Computed values

r2SCAN run on 6H-Ba4Ta2O9 [P6_3/m, hexagonal] finished: depth of the electron polaron state below the conduction band minimum = 1.85 eV, self-trapping energy EST for electrons = 0.61 eV, depth of the small electron polaron state localised on tantalum = 1.85 eV
r2SCAN, of the electrons alone, at long wavelengths run on double perovskite La2ZnTiO6 finished: optical anisotropy Δn = 0.031, refraction index = 2.265
r2SCAN run on CaTi2SnO6 [Amm2, orthorhombic], (100) facet finished: specific surface energy = 0.96 J/m^2
r2SCAN+rVV10 run on CrSiTe3 [R-3, rhombohedral] finished: sliding barrier ΔE_slide = 1.58 meV Å⁻², barrier height for layer gliding (at the higher-barrier gap where there are two) = 1.58 meV Å⁻²
r2SCAN run on Ti64Ni [P-6m2, hexagonal], without spin polarization finished: V/N = 17.3 Å3/atom
r2SCAN run on Ce4Rh4Si3 [C2/c, monoclinic] finished: V/N = 19.8 Å3/atom
r2SCAN run on Ba2HfO4 [I4/mmm] finished: self-trapped hole level depth = 1.42 eV, self-trapped hole (STH) binding energy = 0.45 eV
the study of a defect (r2SCAN, against HSE06's band edges) run on B4C [Cm], interstitial Co finished: defect formation energy E_f (EF at midgap, most favorable chemical potentials) = 3.74 eV, interstitial E_f at EF = Eg/2 (elemental chemical potential) = 3.32 eV
r2SCAN+rVV10 run on CaInI3 [Cmcm, orthorhombic], (001) facet finished: specific surface energy = 0.24 J/m^2
r2SCAN run on Cr5Si [P-3m1, trigonal], (0001) facet finished: specific surface energy = 2.36 J/m^2
r2SCAN run on KCu3S2 [C2/m] finished: shear modulus = 22 GPa, Young modulus = 57 GPa
r2SCAN+rVV10 run on Tl2HgTe2 [Pbam] finished: density = 8.39 g/cm³, E_compound − E_competing phases = 60 meV atom⁻¹, E_coh per atom = 2.31 eV atom⁻¹
HSE06 run on CdZnSi2Sb4 [I-4] finished: calculated bandgap energy = 0.98 eV
r2SCAN run on KNaTeO3 [P-3, trigonal] finished: magnetization M = 0.00 μB/atom
r2SCAN run on Ni5Pt2 [C2/m, monoclinic], (001) facet finished: specific surface energy = 2.28 J/m^2
r2SCAN run on Sc3SbS [C2/c, monoclinic] finished: magnetization M = 0.00 μB/atom
r2SCAN run on Cd2GeSiAs4 [I-4, tetragonal] finished: bulk modulus K = 65 GPa
G₀W₀@r2SCAN (with r2SCAN's spin-orbit coupling added) run on ZrSe3 [P2_1/m, monoclinic] finished: calculated min. direct gap (G0W0, incl. SOC) = 1.47 eV, calculated G₀W₀+SOC gap difference Eg(direct) − Eg(fundamental) = 0.24 eV
r2SCAN run on CrB-type SrGe [Cmcm, orthorhombic] finished: magnetization M = 0.00 μB/atom
r2SCAN run on Ra3Tm2O6 [I4/mmm] finished: density = 8.77 g/cm³, E_compound − E_competing phases = 21 meV atom⁻¹
optB86b-vdW run on Ta5Se2 [I4/mmm, tetragonal] finished: V/N = 18.8 Å3/atom
r2SCAN run on Mn2Co3Al [P-3m1, trigonal] finished: average surface energy of the equilibrium crystal shape = 2.32 J/m^2, relative area of the most exposed facet family in the Wulff construction = 34 %, particle flatness (Wulff model) = 1.01, degree of elongation of the equilibrium particle shape = 1, Wadell sphericity of the Wulff polyhedron = 0.96, energy of formation for a particle 5 nanometres in size = -0.060 eV atom⁻¹
r2SCAN+rVV10 run on Zr3GaN [Cmcm, orthorhombic] finished: magnetization M = 0.00 μB/atom
r2SCAN+rVV10 run on LiBiS2 [R-3m, rhombohedral], (10-14) facet, atoms: as cut finished: ionization potential (semilocal DFT) = 5.01 eV, electron affinity (semilocal DFT) = 3.29 eV
HSE06 run on CsSb2S4 [P-1, triclinic] finished: calculated direct gap Eg^dir = 2.31 eV, calculated SOC-corrected band gap = 1.91 eV; vs experiment: band gap 2.05 eV (experimental gap quoted from McCarthy and Kanatzidis)
r2SCAN run on La3GaTe2 [Fddd, orthorhombic], (010) facet finished: workfunction = 3.29 eV
r2SCAN run on Ir3Zn5 [Cmmm, orthorhombic], neutral zinc-site vacancy, Zn-rich growth conditions finished: formation energy E_f = 1.62 eV
r2SCAN run on ThOSe [P4/nmm] finished: formation energy = -3.23 eV atom⁻¹
r2SCAN run on MgAl2Ge2 [P-3m1, trigonal] finished: shear modulus = 38 GPa, Young modulus = 96 GPa
r2SCAN+rVV10 run on Ag2CdSnSe3S [Cm, monoclinic], (001) facet (remark: may be polar) finished: specific surface energy = 0.88 J/m^2
r2SCAN run on CrFe2AlB4 [Pmmm] (remark: the magnetic order is undecided) finished: magnetization M = 0.00 μB/atom
RPBE run on L12 Pd3Au, (111) facet, slab: large finished: O adsorption energy (RPBE) = 1.46 eV